Crystal, Space group, Case, Method, Result, experiment
Zr-Fe-Pt compound Zr₂FePt₃, #166, -, PET-OMat-S (machine-learned potential), mean atomic volume 16.9 Å³/atom, -
gadolinium scandate, #156, -, GGA-PBEsol, largest local spin magnetic moment μ_spin 6.766 μB, -
hafnium tin selenide HfSnSe₄, #164, -, LDA, calculated direct band gap 0.828 eV, -
CuInW2O8, C2/c, "+2.4% biaxial strain in the (100) plane, other dimensions held", PET-OMAD-S (machine-learned potential), strain-induced change in total energy 11.89 meV atom⁻¹; ⟨σ∥⟩ (tension positive) 6.502 GPa, -
manganese aluminum boride MAB phase, #65, uniaxial [100] strain of -0.8%, GGA-PBE, maximum distance from B to its first-shell neighbors 1.740 Å; average lateral strain 0.301 %, -
EuEr2O4, Pnma, -, PBE+U, lattice parameter a 10.09 Å; cell parameter along the b axis 3.391 Å; unit-cell parameter c 11.89 Å, "a = 10.026 Å (powder X-ray diffraction, on the paper's own axes)"
Li₂KBN₂, #139, "biaxial ε∥ = +1%, (110) plane", LDA, strain-induced change in total energy 0.927 meV atom⁻¹; ⟨σ∥⟩ (tension positive) 1.579 GPa, -
tantalum niobium nitride TaNbN₂, #8, -, WC, enthalpy of formation -1.53 eV per atom, -
bismuth ferrite, #160, -, GGA-PBE, directional harmonic mean hole mass ⟨1/mh*⟩⁻¹ 1.327 mₑ; largest local spin magnetic moment μ_spin 3.709 μB, "BiFeO3 (rhombohedrally distorted perovskite, R3c): ordered moment 4.11 μB (single crystal, for Fe)"
GaSc2AlB2N6, Cm, +2% uniaxial strain along [100], PET-MAD-S 1.6 (machine-learned potential), mean atomic volume 10.4 Å³/atom, -
ZnW₆SiSe₆, #174, -, GFN1-xTB (tight binding), mean atomic volume 19.9 Å³/atom, -
neodymium chromite, #221, -, PET-OMat-S (machine-learned potential), mean atomic volume 11.8 Å³/atom, volume 11.77 Å³/atom (diffraction)